Computed values

formula & space group & case & functional & remark & result & expt. \\
\hline
Ba2AuBi & Fm-3m & - & r2SCAN & - & νH 0.286; longitudinal acoustic velocity (polycrystalline average) 2.650 km/s; polycrystalline shear wave velocity 1.450 km/s; θD from elastic constants 145.3 K & - \\
KBaYWO6 & F-43m & - & PBEsol & - & νH 0.270; longitudinal acoustic velocity (polycrystalline average) 6.321 km/s; polycrystalline shear wave velocity 3.549 km/s; θD from elastic constants 484.0 K & - \\
La2AuSi & Pmmm & - & PBEsol & - & νH 0.362; longitudinal acoustic velocity (polycrystalline average) 3.429 km/s; polycrystalline shear wave velocity 1.592 km/s; θD from elastic constants 183.0 K & - \\
Ti3Mo5 & Im-3m & - & PBEsol & - & νH 0.437; longitudinal acoustic velocity (polycrystalline average) 5.388 km/s; polycrystalline shear wave velocity 1.805 km/s; θD from elastic constants 246.6 K & - \\
rock-salt YAs & Fm-3m & - & r2SCAN & - & νH 0.215; longitudinal acoustic velocity (polycrystalline average) 5.363 km/s; polycrystalline shear wave velocity 3.229 km/s; θD from elastic constants 365.1 K & - \\
PdCu4Bi & F-43m & - & PBEsol & - & νH 0.397; longitudinal acoustic velocity (polycrystalline average) 3.985 km/s; polycrystalline shear wave velocity 1.645 km/s; θD from elastic constants 228.8 K & - \\
CsRbTe & F-43m & - & WC & - & νH 0.321; longitudinal acoustic velocity (polycrystalline average) 2.331 km/s; polycrystalline shear wave velocity 1.197 km/s; θD from elastic constants 105.8 K & - \\
LiMoOsGa & F-43m & - & HSE06 & - & νH 0.310; longitudinal acoustic velocity (polycrystalline average) 5.515 km/s; polycrystalline shear wave velocity 2.896 km/s; θD from elastic constants 404.2 K & - \\
LaZnCu4 & F-43m & - & HSE06 & - & νH 0.337; longitudinal acoustic velocity (polycrystalline average) 4.051 km/s; polycrystalline shear wave velocity 2.007 km/s; θD from elastic constants 264.8 K & - \\
V2Cu5Pd & C222 & - & PBEsol & not the ground state & νH 0.350; longitudinal acoustic velocity (polycrystalline average) 5.296 km/s; polycrystalline shear wave velocity 2.547 km/s; θD from elastic constants 368.9 K & - \\
beta-GaN & - & - & r2SCAN & - & νH 0.257; longitudinal acoustic velocity (polycrystalline average) 7.582 km/s; polycrystalline shear wave velocity 4.337 km/s; θD from elastic constants 636.5 K & GaN (P63mc): transverse speed of sound 4.44 km/s (from the single-crystal elastic constants); GaN (wurtzite, P63mc): Poisson's ratio 0.23, longitudinal speed of sound 8 km/s, Debye temperature 600 K \\
Ti3W5 & Im-3m & - & PBEsol & - & νH 0.374; longitudinal acoustic velocity (polycrystalline average) 4.739 km/s; polycrystalline shear wave velocity 2.127 km/s; θD from elastic constants 286.5 K & - \\
Sr2HgGe & Fm-3m & - & r2SCAN & - & νH 0.209; longitudinal acoustic velocity (polycrystalline average) 3.428 km/s; polycrystalline shear wave velocity 2.079 km/s; θD from elastic constants 220.8 K & - \\
CdO & Pm-3n & - & PBEsol & - & νH 0.424; longitudinal acoustic velocity (polycrystalline average) 4.400 km/s; polycrystalline shear wave velocity 1.599 km/s; θD from elastic constants 199.0 K & CdO (cubic, Fm-3m): Debye temperature 415 K \\
Li6PO5I & F-43m & - & PBEsol & - & νH 0.249; longitudinal acoustic velocity (polycrystalline average) 5.904 km/s; polycrystalline shear wave velocity 3.414 km/s; θD from elastic constants 501.9 K & - \\
ScNi4Ag & F-43m & - & r2SCAN & - & νH 0.289; longitudinal acoustic velocity (polycrystalline average) 5.779 km/s; polycrystalline shear wave velocity 3.147 km/s; θD from elastic constants 445.4 K & - \\
quartz (SiO2) & P3_221 & - & PBEsol & doubtful: two programs disagree under PBEsol & νH 0.037 & Poisson's ratio 0.084 (alpha quartz) \\
half-Heusler LuNiSb & - & P = 2 GPa & PBEsol & - & νH 0.246; longitudinal acoustic velocity (polycrystalline average) 4.556 km/s; polycrystalline shear wave velocity 2.643 km/s; θD from elastic constants 325.2 K & LuNiSb (F-43m) at ambient pressure: longitudinal speed of sound 4.5 km/s (polycrystal, 295 K, ultrasonic pulse measurement), transverse speed of sound 2.585 km/s (polycrystal, 295 K, ultrasonic pulse measurement) \\
Ca2AuP & Fm-3m & - & PBEsol & - & νH 0.256; longitudinal acoustic velocity (polycrystalline average) 4.294 km/s; polycrystalline shear wave velocity 2.459 km/s; θD from elastic constants 291.1 K & - \\
Ba2ZrMnO6 & Fm-3m & - & PBEsol & not the ground state & νH 0.243; longitudinal acoustic velocity (polycrystalline average) 6.908 km/s; polycrystalline shear wave velocity 4.024 km/s; θD from elastic constants 566.9 K & - \\
Gd3RbTl2S6 & C2/m & - & HSE06 & - & νH 0.253; longitudinal acoustic velocity (polycrystalline average) 3.713 km/s; polycrystalline shear wave velocity 2.137 km/s; θD from elastic constants 234.5 K & - \\
Mg3AuN & Pm-3m & - & optB88-vdW & - & νH 0.261; longitudinal acoustic velocity (polycrystalline average) 5.064 km/s; polycrystalline shear wave velocity 2.882 km/s; θD from elastic constants 384.4 K & - \\
LiNbOsPb & F-43m & - & PBEsol & - & νH 0.344; longitudinal acoustic velocity (polycrystalline average) 4.385 km/s; polycrystalline shear wave velocity 2.140 km/s; θD from elastic constants 282.8 K & - \\
BaPdF6 & Fm-3m & - & PBEsol & - & νH 0.351 & - \\